Calculated properties

* Sn<sub>15</sub>Cd<sub>8</sub>MoMg<sub>8</sub>As<sub>31</sub>Se in P1: r²SCAN+rVV10 average volume per atom 27.6 Å^3/atom
* KCu<sub>3</sub>Ni<sub>3</sub>ScP<sub>8</sub>O<sub>28</sub> in P2: r²SCAN+U (remark: the magnetic order is undecided) maximum local magnetic moment 1.74 μ_B, magnetization 0.02 T, energy gain of the FM state over the most stable alternative spin configuration -5 meV per magnetic atom
* Ca2HfSiO6 in P21/c, (110) surface: r²SCAN specific surface energy 1.37 J/m²
* NiCeSb in P6<sub>3</sub>/mmc: r²SCAN mass per unit volume 7.72 g/cc, E<sub>coh</sub> 4.63 eV atom⁻¹, D(E<sub>F</sub>) 0.564 per eV per atom
* IrAlCl<sub>6</sub> in C2: r²SCAN+rVV10 mass per unit volume 4.08 g/cc, decomposition energy (negative if stable) -8 meV/atom, E<sub>coh</sub> 3.70 eV atom⁻¹
* In<sub>4</sub>Ga<sub>3</sub>O<sub>13</sub>As in R-3: r²SCAN+rVV10 G 71 GPa, Young's modulus of elasticity 187 GPa
* GaNaSi<sub>2</sub>O<sub>6</sub> clinopyroxene: r²SCAN average volume per atom 10.4 Å^3/atom; vs observed: volume 10.44 Å³/atom (diffraction)
* scheelite-type barium molybdate, neutral oxygen vacancy defect (Vac<sub>O</sub>), O-rich chemical potentials: r²SCAN formation enthalpy 5.27 eV